{"compound": "tetragonal Pb2Pd", "space_group": "I4/mcm", "lab value": "volume 22.95 Å³/atom (diffraction)", "method": "WC", "average volume per atom [Å³ per atom]": 23.5}